Computed values

Formula & Space group & Case & Method & Remark & Result & experiment \\
\hline
ordered MoS$_{0.5}$Se$_{1.5}$ & No. 156 & +3% biaxial strain parallel to (0001) & rev-vdW-DF2 & - & average volume per atom 20.7 Å³ per atom & - \\
tantalum niobium carbide TaNb$_{2}$C$_{3}$ & No. 71 & - & PBEsol & - & density of states N(E) averaged over approximately E$_{F}$ ± 0.2 eV 0.328 states/eV per atom & - \\
molybdenum cobalt silicide MoCoSi & No. 216 & - & PBEsol & - & average volume per atom 13.8 Å³ per atom & - \\
HfTi3Si8 & Amm2 & +4.5% shear strain between [100] and [010] & PBEsol & - & density of states N(E) averaged over approximately E$_{F}$ ± 0.4 eV 0.285 states/eV per atom; strain energy per atom 13.36 meV atom⁻¹; shearing stress 6.522 GPa & - \\
normal spinel cobalt gallate & - & +1% strain applied along the [110] axis & SevenNet-0+D3(BJ) (machine-learned potential) & - & average volume per atom 10.7 Å³ per atom & - \\
baddeleyite-type hafnium oxide & - & -3% biaxial strain parallel to (010) & PBE & - & average volume per atom 11.4 Å³ per atom & unstrained HfO2 (P21/c): volume 11.53 Å³/atom (diffraction) \\
ordered Zr$_{0.5}$Ti$_{0.5}$Si$_{2}$ & No. 12 & -1% biaxial strain parallel to (010) & r2SCAN & - & density of states N(E) averaged over approximately E$_{F}$ ± 0.4 eV 0.279 states/eV per atom; strain energy per atom 2.578 meV atom⁻¹; half-trace of the in-plane stress tensor (compression negative) -2.560 GPa & - \\
tin silicide SnSi$_{2}$ & No. 44 & - & PBEsol & doubtful: it includes the strain energy of another functional's geometry & ΔE$_{f}$ 0.12 eV atom⁻¹ & - \\